First-principles data

Within GFN1-xTB (tight binding), neutral C on the Ge site (site 1 of 3) in 6H-germanium carbide (No. 186) (36-atom host supercell) is found to have a calculated largest spacing between adjacent energy levels near the Fermi level of 1.798 eV and a calculated E_gap (HOMO-LUMO) of 1.798 eV.
Within DFT-PBEsol, Al at the Zn position in MgZnO2 (No. 24) (biaxial ε∥ = -1% on (100), doping level 1/8) is found to have a calculated largest spacing between adjacent energy levels near the Fermi level of 1.920 eV and a calculated E_gap (HOMO-LUMO) of 0.000 eV. When MgZnO2 (alloy, P63mc) is measured, the band gap is 4.5 eV (film).
Within RPBE, Ti at the Al position in Li2GaAlO4 (No. 20) (doped with 12.5% titanium) is found to have a calculated largest spacing between adjacent energy levels near the Fermi level of 4.115 eV and a calculated E_gap (HOMO-LUMO) of 0.000 eV.
Within DFT-PBE, Ge at the C position in wurtzite carborundum (on 1 of 18 sublattice sites) is found to have a calculated largest spacing between adjacent energy levels near the Fermi level of 1.734 eV and a calculated E_gap (HOMO-LUMO) of 1.734 eV. Experiment gives undoped SiC (2H, P63mc) a band gap of 3.2 eV.
Within DFT-PBE, Al3BN4 (No. 36) is found to have a calculated largest spacing between adjacent energy levels near the Fermi level of 3.726 eV and a calculated E_gap (HOMO-LUMO) of 3.726 eV.
Mg4GeSiO8 (No. 82) was studied in HSE06@PBE, where its calculated largest spacing between adjacent energy levels near the Fermi level equals 5.610 eV and its calculated E_gap (HOMO-LUMO) equals 5.610 eV.
Within PBE+D3, Sn at the Ga position in InGaO3 (No. 194) (on 1 of 6 sublattice sites) is found to have a calculated largest spacing between adjacent energy levels near the Fermi level of 0.766 eV and a calculated E_gap (HOMO-LUMO) of 0.000 eV. As measured, undoped InGaO3 (β-Ga2O3 type, C2/m) has a band gap of 3.3 eV (approximate).
MgZn3O4 (Pm) was studied in PBE0, where its calculated largest spacing between adjacent energy levels near the Fermi level equals 3.604 eV and its calculated E_gap (HOMO-LUMO) equals 3.604 eV. When MgZn3O4 (alloy, P63mc) is measured, the band gap is 3.83 eV (film, optical absorption).
Within rev-vdW-DF2, PbSnO2 (No. 99) is found to have a calculated largest spacing between adjacent energy levels near the Fermi level of 0.741 eV and a calculated E_gap (HOMO-LUMO) of 0.741 eV.
A neutral P vacancy (site 5 of 6) in InGa5P6 (No. 1) (24-atom host supercell) was studied in DFT-PBE, where its calculated largest spacing between adjacent energy levels near the Fermi level equals 0.376 eV and its calculated E_gap (HOMO-LUMO) equals 0.000 eV.
Within PBEsol+D3, S substituting for I in Mg2Br3I (P3m1) (25% S) (remark: doubtful: the moment doesn't fit the electron count, so bands are partly filled on this k-mesh) is found to have a calculated largest spacing between adjacent energy levels near the Fermi level of 3.072 eV and a calculated E_gap (HOMO-LUMO) of 0.000 eV.
Within DFT-PBEsol, a neutral S-on-Sb antisite (next to 2 S and 4 Te) in a sheet of Sb4S3Te3 (20-atom cell) is found to have a calculated largest spacing between adjacent energy levels near the Fermi level of 0.991 eV and a calculated E_gap (HOMO-LUMO) of 0.000 eV.
Within r2SCAN0, CdZnO2 (No. 160) is found to have a calculated largest spacing between adjacent energy levels near the Fermi level of 2.293 eV and a calculated E_gap (HOMO-LUMO) of 2.293 eV.
Within HSE06@PBE, a neutral Sn vacancy (next to 3 S and 3 Se) in a sheet of Sn3S4Se2 (27-atom host supercell) is found to have a calculated largest spacing between adjacent energy levels near the Fermi level of 1.568 eV and a calculated E_gap (HOMO-LUMO) of 1.568 eV.
Ge at the Sn position in ilmenite-type zinc tin trioxide (No. 148) (on 1 of 8 sublattice sites) was studied in DFT (LDA), where its calculated largest spacing between adjacent energy levels near the Fermi level equals 1.366 eV and its calculated E_gap (HOMO-LUMO) equals 1.366 eV. When undoped ZnSnO3 (R-3) is measured, the band gap is 3.7 eV (powder, optical absorption).
Within HSE06@PBE, MgHgF4 (No. 65) (subjected to -0.8% equibiaxial strain parallel to (100), a {110} plane of the underlying tetragonal lattice) is found to have a calculated largest spacing between adjacent energy levels near the Fermi level of 4.147 eV and a calculated E_gap (HOMO-LUMO) of 4.147 eV.
Within PBE0@PBE, HfSnO4 (No. 65) is found to have a calculated largest spacing between adjacent energy levels near the Fermi level of 4.633 eV and a calculated E_gap (HOMO-LUMO) of 4.633 eV.
Within GFN1-xTB (tight binding), a neutral N vacancy in B2NP (R3m) (28-atom cell) (remark: doubtful) is found to have a calculated largest spacing between adjacent energy levels near the Fermi level of 1.371 eV.
Within hybrid DFT (HSE06), Pb at the In position in a sheet of indium(II) telluride (doped with 5.56% lead) is found to have a calculated largest spacing between adjacent energy levels near the Fermi level of 0.883 eV, a calculated E_gap (HOMO-LUMO) of 0.414 eV, a net spin magnetisation per cell of 1 μB and a maximum local spin moment of 0.147 μB.
HfZr3O8 (No. 121) was studied in HSE06@PBE, where its calculated largest spacing between adjacent energy levels near the Fermi level equals 6.179 eV and its calculated E_gap (HOMO-LUMO) equals 6.179 eV.
C at the N position (site 2 of 6) in Ga4ScAlN6 (No. 8) (on 1 of 18 sublattice sites) was studied in HSE06+D3(BJ)-ATM (remark: doubtful), where its calculated largest spacing between adjacent energy levels near the Fermi level equals 2.083 eV.
Within DFT (LDA), a neutral Cd vacancy in stannite CCdTS (No. 121) (32-atom host supercell) (remark: doubtful) is found to have a calculated largest spacing between adjacent energy levels near the Fermi level of 0.341 eV. In experiments on undoped Cu2CdSnS4 (I-42m), the band gap is 1.41 eV.
Al at the Mg position (site 2 of 3) in Mg6ZnS7 (No. 166) (doped with 16.7% aluminum) was studied in WC (remark: doubtful), where its calculated largest spacing between adjacent energy levels near the Fermi level equals 0.983 eV.
Cd at the Cu position in wurtzite cuprous iodide (No. 186) (on 1 of 18 sublattice sites) was studied in PBE0, where its calculated largest spacing between adjacent energy levels near the Fermi level equals 1.481 eV, its calculated E_gap (HOMO-LUMO) equals 1.149 eV and its maximum local spin moment equals 0.247 μB. In the lab, undoped CuI (F-43m) shows a band gap of 3.1 eV (approximate value).
Within HSE06@PBE, a neutral S vacancy in Rb2S (Pnma) (24-atom cell) is found to have a calculated largest spacing between adjacent energy levels near the Fermi level of 2.210 eV and a calculated E_gap (HOMO-LUMO) of 0.891 eV.
Within AM05, GaAl5N6 (No. 157) is found to have a calculated largest spacing between adjacent energy levels near the Fermi level of 3.769 eV and a calculated E_gap (HOMO-LUMO) of 3.769 eV.
Within WC, alpha-BFO is found to have a calculated largest spacing between adjacent energy levels near the Fermi level of 1.153 eV and a calculated E_gap (HOMO-LUMO) of 1.153 eV.
A neutral native In interstitial in InGaPAs (No. 160) (28-atom host supercell) was studied in DFT-PBE, where its calculated largest spacing between adjacent energy levels near the Fermi level equals 0.300 eV and its calculated E_gap (HOMO-LUMO) equals 0.000 eV.
Sb substituting for Se in Rb5CuSe3 (P31m) (1 in 9) was studied in hybrid DFT (HSE06), where its calculated largest spacing between adjacent energy levels near the Fermi level equals 0.970 eV, its calculated E_gap (HOMO-LUMO) equals 0.970 eV, its net spin magnetisation per cell equals 1 μB and its maximum local spin moment equals 0.274 μB.
Sb at the Te position in 2H-tungsten telluride (on 1 of 16 sublattice sites) was studied in rev-vdW-DF2, where its calculated largest spacing between adjacent energy levels near the Fermi level equals 0.532 eV and its calculated E_gap (HOMO-LUMO) equals 0.000 eV. In the lab, WTe2 (1T' monolayer, Pmn21) shows a band gap of 0.06 eV (monolayer, film, doped, ARPES).
Within hybrid DFT (HSE06), Cs substituting for Rb in Rb2ZnNiCl6 (P-3) (1 in 6) is found to have a calculated largest spacing between adjacent energy levels near the Fermi level of 3.715 eV, a calculated E_gap (HOMO-LUMO) of 3.715 eV, a net spin magnetisation per cell of 6 μB and a maximum local spin moment of 1.608 μB.
Within HSE06@PBE, N substituting for O (site 2 of 3) in Ta2O5 (Cmmm) (5% N) (remark: doubtful) is found to have a calculated largest spacing between adjacent energy levels near the Fermi level of 2.161 eV. Experimentally, undoped Ta2O5 (phase not stated) has a band gap of 4.2 eV (300 K).